| Formula | Space group | System | Functional | Result | experimental value |
|---|---|---|---|---|---|
| AlInO3 | No. 167 | same cell size and shape as YAlO3 | PBEsol | mean distance to the closest neighbouring atom 1.956 Å; mean In-site bond distance (CN = 3) 2.088 Å | - |
| VTaO5 | No. 10 | same cell size and shape as TaNbO5 | PBEsol | mean distance to the closest neighbouring atom 1.858 Å; mean V-site bond distance (CN = 6) 1.974 Å | - |
| SnTiBa2O6 | No. 25 | - | PBE | average electron effective mass 0.36 m0 | - |
| MnSrO3 | No. 194 | same cell size and shape as BaMnO3 | HSE06 | calculated band gap 2.81 eV | MnSrO3 (4H hexagonal perovskite, P63/mmc): band gap = 2.5 eV (film, UV-Vis transmission) |